When a sheet of WMoO6 is calculated with PBEsol (remark: doubtful), the valence band maximum below the vacuum level is 8.60 eV.
We ran PBEsol on LuIn<sub>2</sub>AlO<sub>6</sub> (#146) (remark: doubtful) and found that its formation energy is -2.42 eV per atom.
We ran HSE06 on Sc<sub>2</sub>O<sub>3</sub> (#167) and found that its calculated band gap is 6.06 eV. When Sc2O3 (cubic, Ia-3) is measured, the band gap is 6.0 eV.
We ran PBE+D3(BJ) on Sb2SSeTe (R3m, #160) and found that its isotropic shear modulus μ (Hill approximation) is 26.08 GPa, its Young's modulus E in the Hill approximation is 64.68 GPa, its C<sub>11</sub> is 92.08 GPa, its C<sub>12</sub> is 25.86 GPa and its C<sub>13</sub> is 26.21 GPa.
When Al<sub>5</sub>As<sub>4</sub>Sb (#119) (+1% equibiaxial strain in (001), other strain components zero) is calculated with r²SCAN+rVV10, the calculated lowest direct bandgap is 1.505 eV.
We ran PBEsol on W<sub>2</sub>Mo<sub>2</sub>Ge<sub>3</sub>Si<sub>5</sub> (#6) (+3% [010] uniaxial strain) and found that its maximum distance from W to its first-shell neighbors is 2.709 Å and its mean transverse strain ε<sub>trans</sub> is -0.390 %.
When SrPd2As2 (I4/mmm) (at 8 GPa) is calculated with PBE (remark: without LO-TO splitting), the highest optical phonon frequency at Γ is 248 cm⁻¹.
When InGaN<sub>2</sub> (#115) is calculated with GW (G₀W₀@PBE), the calculated band gap is 0.58 eV. As measured, In0.5Ga0.5N (alloy, wurtzite, P63mc) has a band gap of 1.75 eV (film, 295 K, optical absorption).
We ran PBE on KYS2 (R-3m) (+3% biaxial strain in the (0001) plane) and found that its strain energy is 14.12 meV atom⁻¹ and its mean in-plane stress σ<sub>∥</sub> (positive = tensile) is 2.777 GPa.
When NbMoRuCo (Pmmm) (+1% biaxial strain in the (100) plane) is calculated with PBEsol, the a-axis length is 3.651 Å, the lattice parameter b is 3.895 Å, the c-axis length is 3.957 Å, the crystallographic density D<sub>x</sub> is 10.29 g cm⁻³, the average nearest-neighbor distance is 2.670 Å and the minimum distance from Co to its nearest neighbors is 2.670 Å.
We ran PBEsol on PbSn (#123) and found that its formation energy is 0.13 eV per atom.
We ran PBEsol on Fe<sub>3</sub>Mn<sub>6</sub>GeSi<sub>2</sub> (#164) and found that its mean atomic volume is 10.8 Å3/atom.
We ran PBE+D3(BJ) on Ta<sub>2</sub>Pt<sub>2</sub>SSe<sub>7</sub> (#6) (+2.25% equibiaxial strain in (001), other strain components zero) and found that its average nearest-neighbor distance is 2.511 Å, its minimum distance from Pt to its nearest neighbors is 2.406 Å and its maximum distance from Pt to its first-shell neighbors is 3.111 Å.
We ran rVV10 on TiFeI<sub>6</sub> (#146) and found that its mean atomic volume is 34.7 Å3/atom.
We ran r2SCAN on Ti<sub>2</sub>InN MAX phase and found that its mean atomic volume is 14.3 Å3/atom.
We ran PBEsol on MnPt<sub>2</sub>CoB<sub>2</sub> (#8) (+1.2% biaxial strain parallel to (001)) and found that its maximum distance from B to its first-shell neighbors is 1.936 Å and its lattice strain perpendicular to the (001) planes is -1.704 %.
When Ca<sub>5</sub>Cl<sub>2</sub>Br<sub>8</sub> (#85) (same cell size and shape as Sr<sub>5</sub>Cl<sub>2</sub>Br<sub>8</sub>) is calculated with PBEsol, the C<sub>33</sub> is 36.17 GPa, the C<sub>44</sub> is 7.42 GPa, the ν<sub>H</sub> is 0.282, the speed of sound (longitudinal, polycrystalline) is 2.856 km/s, the polycrystalline shear wave velocity is 1.574 km/s and the θ<sub>D</sub> from elastic constants is 168.5 K.
We ran PBEsol on CdZnNb<sub>2</sub>S<sub>7</sub> (#5) (+0.75% biaxial strain parallel to (001)) and found that its maximum distance from S to its first-shell neighbors is 2.600 Å and its lattice strain perpendicular to the (001) planes is -0.770 %.
When Hf<sub>2</sub>ZrTi<sub>2</sub>N<sub>5</sub> (#160) (+0.75% biaxial strain parallel to (0001)) is calculated with PET-OMat-S (machine-learned potential), the mean atomic volume is 11.1 Å3/atom.
We ran PBE on InGa<sub>2</sub>N<sub>3</sub> (#119) (+2% [001] uniaxial strain, lateral dimensions fixed) and found that its CBM effective mass is 0.05 m_e.
When Cu3Au-type PdCu<sub>3</sub> (-4.5% equibiaxial strain in (001), other strain components zero) is calculated with PBE, the mean density of states in a window of roughly ±0.2 eV centred on E<sub>F</sub> is 0.329 states/eV per atom and the mean Fermi speed is 7.611 10⁵ m/s.
When Mg<sub>4</sub>GeSiO<sub>8</sub> (#216) is calculated with MACE-MPA-0+D3(BJ) (machine-learned potential), the formation energy is -2.79 eV per atom.
When löllingite-type RuAs<sub>2</sub> is calculated with PW91, the mean atomic volume is 17.3 Å3/atom. Measurements on RuAs2 (Pnnm) find a volume of 16.61 Å³/atom (diffraction).
When anatase (TiO<sub>2</sub>) (+3% biaxial strain parallel to (100)) is calculated with PET-OMAD-S (machine-learned potential), the mean atomic volume is 11.7 Å3/atom. Measurements on unstrained TiO2 (I41/amd) find a volume of 12.01 Å³/atom (diffraction).